Calculated properties

PBEsol run on LaSb₃O₈ in Cm, monoclinic finished: calculated direct band gap = 2.281 eV
LDA run on LaLuTa₂O₈ in P2, monoclinic finished: calculated direct band gap = 4.040 eV
LDA run on Sc₃BSn in Pm-3m, cubic finished: volume per atom = 19 Å3/atom [observed: volume = 19.10 Å³/atom (diffraction)]
PBE run on CuSnO2 in I4mm finished: volume per atom = 16 Å3/atom
r²SCAN run on antiperovskite Fe₃RhN in Pm-3m, cubic, +0.5% (001) biaxial strain finished: density of states within about 0.2 eV of the Fermi energy = 0.653 states/eV per atom, electron spin polarization in an energy window around EF = -77.77 %, largest on-site spin moment = 2.931 μB
GFN1-xTB (tight binding) run on Si₄CGe₃ in Amm2, orthorhombic finished: volume per atom = 20 Å3/atom
PBE run on MgAg2Al in Fm-3m finished: C44 = 55.38 GPa, Poisson's ratio from the Hill-averaged bulk and shear moduli = 0.335
GLLB-SC run on Ca₂PF in P-3m1, trigonal finished: calculated direct band gap = 2.291 eV
PBEsol run on Sb2Sn2O7 in Fd-3m finished: volume per atom = 13 Å3/atom
PBE run on Ga₃Al₃NAs₅ in Pmm2, orthorhombic, (001)-plane biaxial strain: +1.6%, cell clamped out of plane finished: me* = 0.05 m_0
r²SCAN run on PtSi in P63mc finished: density of states within about 0.2 eV of the Fermi energy = 0.290 states/eV per atom, Fermi velocity averaged over the Fermi surface = 10.20 10⁵ m/s, G_VRH = 11.07 GPa, E_Hill = 32.18 GPa, ΔE (vs. Pnma phase) = 275.2 meV/atom, Poisson's ratio from the Hill-averaged bulk and shear moduli = 0.454
PBEsol run on TiGe in I-4m2, tetragonal finished: density of states within about 0.2 eV of the Fermi energy = 0.379 states/eV per atom